Simulation summary

We ran GGA-PBEsol on monoclinic Ni2PdPtSi2Ge2 [No. 6] and found that its N(E) within ~0.2 eV of EF is 0.350 states/eV per atom.
We ran optB88-vdW on tetragonal Hf2SnPbO6 [No. 123] (remark: doubtful) and found that its reciprocal of the direction-averaged inverse hole effective mass is 0.451 mₑ.
As measured, Ga0.25Al0.75N (alloy, P63mc) has a band gap of 5.2 eV (film, doped, 295 K, photoluminescence). When cubic ordered Ga0.25Al0.75N [No. 215] (biaxially strained by +2% in the (001) plane) is calculated with HSE06@PBE, the calculated Eg is 4.36 eV.
We ran PET-OMat-S (machine-learned potential) on WFe2Al [I4/mmm] (remark: doubtful) and found that its bulk elastic modulus is 225 GPa.
We ran PET-MAD-S 1.6 (machine-learned potential) on rutile-type ZrO2 [No. 136] (biaxially strained by +1.2% in the (001) plane) and found that its strain-induced change in total energy is 3.623 meV/atom and its mean biaxial stress (tension positive) is 3.773 GPa.
We ran GGA-PBEsol on rhombohedral ordered Sc0.4In0.2Ga0.4N [No. 166] and found that its reciprocal of the direction-averaged inverse hole effective mass is 0.698 mₑ.
When rhombohedral Sc4Te2Se [No. 166] (biaxially strained by -3% in the (0001) plane) is calculated with GGA-PBEsol, the calculated Eg is 0.00 eV.
When trigonal ordered In0.5Al0.5N [No. 156] (uniaxially strained by +0.75% along [1-100]) is calculated with GGA-PBEsol, the mean lateral strain ε_lat is -0.200 %.
When tetragonal TiPbO3 [No. 99] (biaxially strained by +2% in the (110) plane) is calculated with GGA-PBE (remark: doubtful: it relaxed to a cell whose proportions differ from the given one's by over 8%), the reciprocal of the direction-averaged inverse hole effective mass is 0.611 mₑ, the strain-induced change in total energy is 5.468 meV/atom and the mean biaxial stress (tension positive) is 2.958 GPa.
When tetragonal SnTiCa2O6 [No. 123] (at a pressure of 12 GPa) is calculated with r2SCAN meta-GGA, the lattice constant a is 3.874 Å, the unit-cell parameter c is 7.721 Å, the D_calc is 4.911 g/cc, the avg. NN distance rNN is 2.063 Å, the shortest Sn–neighbor distance in the first coordination shell is 1.937 Å and the d_max from Sn to its first coordination shell is 1.993 Å.
As measured, unstrained Nb0.1Ti0.9 (alloy) has a band gap of 0 eV (a metal, no gap). We ran r2SCAN meta-GGA on hexagonal NbTi9 [No. 187] (uniaxially strained by -3% along [0001]) and found that its calculated Eg is 0.00 eV.
We ran GGA-PBE on TiGeSi2N4O2 [P1] and found that its average volume per atom is 13.8 Å³/atom.
We ran BLYP on orthorhombic PtCoB [No. 46] (keeping the CoNiB lattice) and found that its N(E) within ~0.2 eV of EF is 0.775 states/eV per atom.
When orthorhombic Sn8CuAu [No. 21] is calculated with SevenNet-l3i5 (machine-learned potential) (remark: without LO-TO splitting), the top zone-centre optical mode is 132 1/cm.
When orthorhombic ordered Mg0.25Cd0.5Hg0.25Se [No. 25] (uniaxially strained by -3% along [010]) is calculated with GGA-PBE, the effective mass of electrons is 0.06 mₑ.
When monoclinic ordered Sn0.5Ge0.5S [No. 8] (biaxially strained by +0.75% in the (001) plane) is calculated with DFT-LDA (remark: doubtful), the shortest S–neighbor distance in the first coordination shell is 2.552 Å.
When YGa3 [Pm-3m] is calculated with LAK, the average volume per atom is 20.2 Å³/atom.
We ran EAM (force field) on rhombohedral NiCo2Cu [No. 166] and found that its average volume per atom is 11.2 Å³/atom.
We ran r2SCAN+D3(BJ) on trigonal VMoS2Te2 [No. 156] (uniaxially strained by +1.5% along [1-100]) and found that its net magnetization is 0.16 Bohr magnetons per atom.
When tetragonal ordered In0.4Ga0.6Sb [No. 119] (biaxially strained by +1.6% in the (001) plane) is calculated with GGA-PBEsol (remark: doubtful), the strain-induced change in total energy is 2.776 meV/atom.
When tetragonal Rb2Mg2SbBi [No. 99] is calculated with r2SCAN+SOC, the calculated direct gap Eg,dir is 0.805 eV.
We ran PET-OMAD-S (machine-learned potential) on trigonal AlGa3N3P [No. 156] and found that its shear modulus (VRH average) is 69.48 GPa, its Hill Young's modulus EH is 179.4 GPa, its C11 is 229.4 GPa, its C12 is 107.6 GPa, its C13 is 81.41 GPa and its C33 is 291.0 GPa.
We ran GGA-PBE on chalcopyrite CdGeP2 [No. 122] and found that its reciprocal of the direction-averaged inverse hole effective mass is 0.158 mₑ.
We ran HSE06@PBE on Ga5Al3N8 [Cm] (+2% uniaxial strain along [001]) and found that its calculated direct gap Eg,dir is 3.862 eV.
When willemite-II Si3N4 is calculated with GGA-PBE, the lowest ω_opt(Γ) (< 0 if imaginary) is 277.1 1/cm.
We ran GGA-PBE on rocksalt BaO and found that its average volume per atom is 21.6 Å³/atom.
We ran GGA-PBE on monoclinic RuPd4PtSi3 [No. 6] (remark: doubtful: it includes the strain energy of another functional's geometry) and found that its formation energy from the elements is -0.57 eV/atom.
When BiTe [Fm-3m] (+0.5% biaxial strain in the (110) plane) is calculated with TPSS, the N(E) within ~0.2 eV of EF is 0.833 states/eV per atom.
We ran vdW-DF-cx on cubic Zn2ScAu [No. 225] and found that its calculated Eg is 0.00 eV.
We ran PET-OMat-S (machine-learned potential) on hexagonal SnY2CaS6 [No. 187] and found that its bulk elastic modulus is 56 GPa.
When orthorhombic Sn3Ag [No. 65] is calculated with SevenNet-l3i5 (machine-learned potential), the formation energy from the elements is 0.09 eV/atom.
When WC-type TaAs is calculated with GGA-PBE, the N(E) within ~0.2 eV of EF is 0.140 states/eV per atom.